YPt2Al3 in P6/mmm; LDA; formation energy: -1.0 eV/atom
monoclinic SnHf₂S₂Se₄ in C2, no. 5; mTASK; calculated band gap: 1.0 eV
trigonal VMoSi₂C₄ in P3m1, no. 156, external pressure of 4 GPa; PBEsol; lowest optical phonon at the zone centre (negative if imaginary): 77.94 cm⁻¹
monoclinic PbHg₂TeSSe in P2₁, no. 4, fixed CdHg₂TeSSe cell; PBEsol (remark: without LO-TO splitting); highest zone-center phonon: 309 cm-1
cubic BaLa₂O₄ (barium lanthanum oxide) in Fd3̄m, no. 227; MACE-MPA-0+D3(BJ) (machine-learned potential); bulk modulus: 90 GPa
N in Immm, at 3 GPa; vdW-DF3-opt1; volume: 15 Å³/atom
tetragonal Hf-Mn compound Hf₄Mn in I4/m, no. 87, fixed Ta₄Mn cell; PBEsol (remark: without LO-TO splitting); highest zone-center phonon: 246 cm-1
tetragonal CoAlGe (cobalt aluminum germanide) in P4/nmm, no. 129, (110)-plane biaxial strain: -1%; OFR2; density of states within about 0.2 eV of the Fermi level: 0.360 states/eV per atom; spin polarisation near the Fermi level: 35.58 %; largest spin moment on one atom: 0.520 μB; energy relative to the unstrained cell: -4.455 meV/atom; mean in-plane stress, positive in tension: -3.313 GPa
Ta2AlC MAX phase in P63/mmc, +2.4% biaxial strain in the (10-10) plane; LDA; calculated band gap: 0.0 eV [experimental value: unstrained Ta2AlC (211 MAX phase, P63/mmc): band gap 0 eV (a metal, no gap)]
triclinic Co-Pt-Ni-Pd compound Co₃Pt₆Ni₂Pd in P1̄, no. 2; r²SCAN; volume: 14 Å³/atom
trigonal BaRhAsO₆ in P312, no. 149; PBEsol; shear modulus (Hill average): 41.67 GPa; Young's modulus (Hill average): 110.4 GPa; elastic constant C11: 212.5 GPa; elastic constant C12: 109.3 GPa; elastic constant C13: 58.13 GPa; elastic constant C33: 124.5 GPa
Ba2Zn3 in Immm, on the lattice of Ca2Zn3; r²SCAN; density of states within about 0.2 eV of the Fermi level: 0.479 states/eV per atom; Drude plasma energy (mean over directions): 4.092 eV; resistivity times mean free path, ρλ (mean over directions): 17.72 10⁻¹⁶ Ω m²
AgZnIn in F-43m; PBEsol; elastic constant C44: 12.41 GPa; Drude plasma energy (mean over directions): 8.464 eV; resistivity times mean free path, ρλ (mean over directions): 8.930 10⁻¹⁶ Ω m²; Poisson's ratio (Hill average): 0.436; longitudinal speed of sound in a polycrystal: 3.247 km/s; transverse speed of sound in a polycrystal: 1.091 km/s
cubic Ti₄C (titanium carbide) in Pm3̄m, no. 221; HSE06; volume: 15 Å³/atom
post-perovskite MgGeO3 in Cmcm; evGW@r2SCAN; calculated band gap: 6.1 eV [experimental value: MgGeO3 (Pbca): optical gap 5.68 eV (polycrystal, 295 K, diffuse reflectance)]
monoclinic SrAlSiP₃ in P2₁, no. 4; PET-OMAD-S (machine-learned potential); volume: 23 Å³/atom